{"compound": "LiNbO2", "space_group": "P63/mmc", "method": "PBEsol", "average volume per atom [A^3/atom]": 9, "experiment": "volume = 9.66 Å³/atom (diffraction)"}
{"compound": "Mg3ZrRh4", "space_group": "R-3m", "method": "PBEsol", "average volume per atom [A^3/atom]": 15}
{"compound": "Cu7Ge", "space_group": "Fm-3m", "method": "GFN1-xTB (tight binding)", "average volume per atom [A^3/atom]": 14}
{"compound": "MgAg2SnTe4", "space_group": "I-4", "method": "SevenNet-l3i5 (machine-learned potential)", "average volume per atom [A^3/atom]": 34}
{"compound": "L12 VCo3", "method": "HSE06", "average volume per atom [A^3/atom]": 10, "experiment": "VCo3 (P6/mmm): volume = 11.21 Å³/atom (diffraction)"}
{"compound": "Cd5S2Se2Te", "space_group": "R3m", "method": "PET-MAD-S 1.6 (machine-learned potential)", "average volume per atom [A^3/atom]": 29}
{"compound": "NbCuZn2", "space_group": "P4/mmm", "method": "HISS", "average volume per atom [A^3/atom]": 14}
{"compound": "LiYCl4", "space_group": "C2/m", "system": "uniaxial strain ∥ [010]: -1%", "method": "r2SCAN+D3(BJ)", "average volume per atom [A^3/atom]": 25}